First-principles data

According to DFT-r2SCAN, Zn2Ge2PAs3 (C2) has an electron effective mass m* of 0.07 m0. At the rVV10 level, C4H8Cl2N8Zn (P2_1/c) (at 6 GPa) shows an electron effective mass m* of 2.02 m0. According to DFT-r2SCAN, CsBe4As3 (P4/mmm) has an electron effective mass m* of 0.36 m0. According to DFT (LDA), LiAgIn2Se4 (I-4) has an electron effective mass m* of 0.10 m0. At the revTPSS level, SnH3Cl (Cmc2_1) shows an electron effective mass m* of 0.54 m0. At the DFT (LDA) level, As2SeTe2 (R-3m) shows an electron effective mass m* of 0.08 m0. At the DFT-r2SCAN level, YNaRbCsCl6 (F-43m) shows an electron effective mass m* of 1.51 m0. According to DFT-PBEsol, ilmenite-type SnZnO3 (R-3) has an electron effective mass m* of 0.19 m0. At the DFT-PBEsol level, SnBa3O4 (Pmm2) shows an electron effective mass m* of 0.48 m0. According to r²SCAN+rVV10, Pb2H2Cl4 (P21/c) has an electron effective mass m* of 0.92 m0. At the HSE06+D3 level, HgI (I4/mmm) (at 1 GPa) shows an electron effective mass m* of 0.19 m0. At the M06-SX level, Cd4Mg2Se4TeS (Cm) (on the lattice of Mg2Zn4Se4TeS) (remark: doubtful: a control may not isolate what it is meant to, or may not be quite as described) shows an electron effective mass m* of 0.16 m0. At the rVV10 level, C7H8O2S (P-1) shows an electron effective mass m* of 2.49 m0. According to HSE06+D3, AsCl5 (C2/m) (at 0.5 GPa) has an electron effective mass m* of 0.56 m0. At the DFT-PBEsol level, Ti2Si5C7 (R3m) (-2.25% biaxial strain in the (0001) plane) shows an electron effective mass m* of 0.57 m0. At the DFT-HSE06 level, Sn3Ge2SiN8 (R3m) (-0.5% uniaxial strain along [1-100]) shows an electron effective mass m* of 0.25 m0. According to DFT-PBEsol, HgPtVLi (F-43m) has an electron effective mass m* of 0.47 m0. At the DFT-r2SCAN level, BaLa2O4 (Cmcm) (+1.5% uniaxial strain along [100], other dimensions held) shows an electron effective mass m* of 0.77 m0. According to DFT (LDA), GaAl3Se6 (Cm) (+3% biaxial strain in the (001) plane) has an electron effective mass m* of 0.25 m0. According to DFT-PBEsol, Zn3PbSe3Te (Pmm2) has an electron effective mass m* of 0.48 m0. At the HLE17 level, CdAg2SiS3Te (Cm) (+0.8% biaxial strain in the (001) plane) shows an electron effective mass m* of 0.23 m0. According to r²SCAN+rVV10, C16H22Br6F2N2Pb (P-1) has an electron effective mass m* of 2.45 m0. At the DFT-r2SCAN level, RuSrO3 (P2_1/m) (remark: doubtful) shows an electron effective mass m* of 3.03 m0. According to PBEsol+D3, As2S2Se (R3m) (-1% biaxial strain in the (0001) plane) has an electron effective mass m* of 0.19 m0. At the DFT-PBEsol level, AgLuO2 (P6_3/mmc) (+1.12% shear strain between [0001] and [1-100]) shows an electron effective mass m* of 0.50 m0. At the DFT-r2SCAN level, WSO6 (Cmmm) shows an electron effective mass m* of 0.55 m0. At the DFT-r2SCAN level, AgSbSeS (R3m) (remark: doubtful: the gap is so narrow that the bands may be inverted) shows an electron effective mass m* of 0.21 m0. According to HSE06+D3(BJ), C5P4 (R3c) has an electron effective mass m* of 1.61 m0. According to r²SCAN+SOC, MgTa2O6 (P42/mnm) (-1.5% uniaxial strain along [110]) has an electron effective mass m* of 1.49 m0. At the PBEsol+D3(BJ) level, Bi2O2Se (I4/mmm) (+0.75% uniaxial strain along [100]) (remark: doubtful: the result may have an error that comes from the set-up or the analysis) shows an electron effective mass m* of 0.16 m0. In experiments on unstrained Bi2O2Se (body-centred tetragonal, I4/mmm), the electron mass is 0.14 m_e (single crystal, in the basal plane, 10 K, ARPES). According to DFT-PBEsol, AuCa2O2Cl (R-3m) (+2% biaxial strain in the (0001) plane) has an electron effective mass m* of 0.56 m0. According to HLE17, H5NCl2 (Imm2) (+1.8% shear strain between [010] and [001]) has an electron effective mass m* of 0.55 m0.